Simulation summary

rhombohedral intermetallic RhPt in No. 166 by rVV10 -> heat of formation 0.00 eV per atom
GeSe in R-3m by rVV10 (remark: without LO-TO splitting) -> highest Γ-point phonon frequency 240 cm⁻¹ [measured: GeSe (gamma, hexagonal layered, P63mc): highest zone-centre phonon 269 cm⁻¹ (Raman spectroscopy)]
1T-TaSe2, -1% [1-100] uniaxial strain by rVV10 -> calculated band gap Eg 0.00 eV [measured: unstrained TaSe2 (phase not stated): band gap 0 eV (a metal, no gap)]
MgZrCo in Cmcm by PET-OMat-S (machine-learned potential) (remark: without LO-TO splitting) -> highest Γ-point phonon frequency 271 cm⁻¹